Simulation summary

HgGa2Si6S2 (P-3m1) by r2SCAN+rVV10 (remark: with spin-orbit coupling) → E$_{compound}$ − E$_{competing}$ phases 57 meV/atom
Mg$_3$B$_4$O (R$\bar{3}$m, no. 166) by r2SCAN → volumetric mass density 2.88 g/cc, E$_{compound}$ − E$_{competing}$ phases 28 meV/atom, E$_{coh}$ per atom 4.94 eV per atom, DOS at the Fermi level 0.18 per eV per atom
TlMg$_2$SbO$_6$ (R3, no. 146) by r2SCAN+rVV10 → average volume per atom 11.5 Å3/atom
scrutinyite (PbO$_2$) by r2SCAN+rVV10 → average volume per atom 13.5 Å3/atom [observed: volume = 13.49 Å³/atom (diffraction)]
Fe-Co-Al compound Fe$_2$CoAl (Immm, no. 71), (011)-oriented surface by r2SCAN → surface energy 2.49 J/m2
Mo$_3$N$_4$H (P3m1, no. 156) by PBEsol → average volume per atom 9.4 Å3/atom
Fe$_6$GeTe$_6$S$_2$ (C222, no. 21) by r2SCAN+DMFT at 600 K with a fixed double counting → resistivity change with the assumed scattering rate scaled by 0.1 62 %
Ru-Pd-In compound Ru$_3$PdIn$_4$ (Im$\bar{3}$m, no. 229) by r2SCAN+rVV10 → rigidity modulus 78 GPa, modulus of elasticity in tension 205 GPa
Si$_{26}$C$_{27}$P (F$\bar{4}$3m, no. 216) by r2SCAN → formation enthalpy -0.27 eV per atom
yttrium bismuth palladium telluride (Y$_4$BiPdTe$_3$) (R3m, no. 160) by r2SCAN+rVV10 → calculated bandgap 0.00 eV
cobalt aluminum oxide (CoAlO$_3$) (R$\bar{3}$, no. 148), temperature: 300 by Boltzmann equation in PET-MAD, on a structure that the potential relaxed and DFT didn't → isotropic average of the lattice thermal conductivity κ$_l$ at 300 K from MLP-based BTE calculations 35.49 W/mK, largest principal value of the lattice thermal conductivity tensor at 300 K (machine learning interatomic potential, phonon BTE) 36.15 W/mK, MLIP-BTE phonon thermal conductivity at 300 K, minimised over all directions 34.17 W/mK, max-to-min anisotropy ratio of the phonon thermal conductivity at 300 K from BTE calculations with a machine-learned force field 1.06, direction-averaged LTC in the isotopically pure limit at 300 K (MLP-based phonon BTE) 35.53 W/mK, average phonon linewidth-to-frequency ratio at 300 K from the Boltzmann transport equation with a machine-learned interatomic potential 0.55 %
Zr3GaB (Pm-3m) by r2SCAN → volumetric mass density 6.08 g/cc, E$_{coh}$ per atom 5.66 eV per atom, DOS at the Fermi level 0.524 per eV per atom